Calculated properties

DFT-r2SCAN run on K2PtAs2 in Cmcm finished: unit-cell parameter a = 6.437 angstrom, b = 14.29 angstrom, lattice parameter c = 6.127 angstrom, calculated density = 4.988 g/cm³, mean nearest-neighbour distance = 2.804 angstrom, minimum distance between any two atoms = 2.424 angstrom [observed: a = 6.465 Å (on the paper's own axes)]
r²SCAN+D3(BJ) run on skippenite (Bi2Se2Te) in R-3m, Br incorporated on the Te sublattice (BrTe), substitution level 1/7 finished: unit-cell parameter a = 4.249 angstrom, lattice parameter c = 29.84 angstrom, average distance from the dopant site to its 6 nearest neighbors = 3.299 angstrom, ΔV_atom/V_atom = 0.230 %
DFT-HSE06 run on Ba3W2O9 in R-3c, Cs substituting for Ba, 1 in 6 finished: unit-cell parameter a = 10.35 angstrom, lattice parameter c = 14.68 angstrom, average distance from the dopant site to its 12 nearest neighbors = 3.180 angstrom, ΔV_atom/V_atom = 7.739 %
DFT-r2SCAN run on In2Al6As6BiSb in Cm finished: unit-cell parameter a = 28.53 angstrom, b = 4.182 angstrom, lattice parameter c = 7.236 angstrom, calculated density = 4.659 g/cm³, mean nearest-neighbour distance = 2.517 angstrom, conventional-cell β = 104.7 deg
DFT-PBEsol run on NbGaF6, (001)-oriented slab, roughly 13 angstroms thick, using the ordered phase's crystallographic axes finished: unit-cell parameter a = 6.346 angstrom, mean nearest-neighbour distance = 1.970 angstrom, thickness t measured between outermost atomic centres = 12.53 angstrom
DFT-r2SCAN run on KLiCu2Br4 in I222 finished: unit-cell parameter a = 6.786 angstrom, b = 7.833 angstrom, lattice parameter c = 8.382 angstrom
DFT-r2SCAN run on Rb2SeF4Br2 in I4/mmm, Cs incorporated on the Rb sublattice (CsRb), substitution level 1/8 finished: unit-cell parameter a = 7.243 angstrom, lattice parameter c = 9.082 angstrom, average distance from the dopant site to its 4 nearest neighbors = 2.930 angstrom, ΔV_atom/V_atom = 1.929 %
DFT-r2SCAN run on Ti2Ge in I4/mmm, Pb incorporated on the Ge sublattice (PbGe), substitution level 1/10 finished: unit-cell parameter a = 3.705 angstrom, lattice parameter c = 14.44 angstrom, average distance from the dopant site to its 9 nearest neighbors = 2.826 angstrom, ΔV_atom/V_atom = 2.239 %
DFT-r2SCAN run on Sr2OsRhO6 in R-3 finished: unit-cell parameter a = 5.662 angstrom, lattice parameter c = 13.36 angstrom, calculated density = 7.582 g/cm³, mean nearest-neighbour distance = 2.080 angstrom, average distance between Sr and its 9 nearest neighbours = 2.679 angstrom
DFT-HSE06 run on La2ZnPtO6 in R-3 finished: unit-cell parameter a = 5.697 angstrom, lattice parameter c = 13.31 angstrom, calculated density = 8.449 g/cm³, mean nearest-neighbour distance = 2.085 angstrom, minimum distance between any two atoms = 2.004 angstrom
DFT-r2SCAN run on SrCoRuGe2 in I-4m2 finished: unit-cell parameter a = 4.152 angstrom, lattice parameter c = 10.67 angstrom
DFT-r2SCAN run on chalcopyrite copper aluminum diselenide, Sb incorporated on the Al sublattice (SbAl), substitution level 1/8 finished: unit-cell parameter a = 5.634 angstrom, lattice parameter c = 11.22 angstrom, average distance from the dopant site to its 4 nearest neighbors = 2.742 angstrom, ΔV_atom/V_atom = 2.961 %
DFT-r2SCAN run on MnCoPdNi in P42/mmc, Pt incorporated on the Co sublattice (PtCo), substitution level 1/8 finished: unit-cell parameter a = 3.749 angstrom, lattice parameter c = 7.346 angstrom, average distance from the dopant site to its 12 nearest neighbors = 2.668 angstrom, ΔV_atom/V_atom = 0.895 %
DFT-r2SCAN run on Ti2NbIn in Fm-3m finished: unit-cell parameter a = 6.595 angstrom, calculated density = 7.028 g/cm³, mean nearest-neighbour distance = 2.856 angstrom, minimum distance between any two atoms = 2.856 angstrom
DFT-r2SCAN run on TiHfCN in P4mm finished: unit-cell parameter a = 3.141 angstrom, lattice parameter c = 13.41 angstrom
DFT-r2SCAN run on Fe3Ge in Fm-3m, Co substituting for Ge, 1 in 8 finished: unit-cell parameter a = 5.755 angstrom, average distance from the dopant site to its 8 nearest neighbors = 2.428 angstrom, ΔV_atom/V_atom = 0.135 %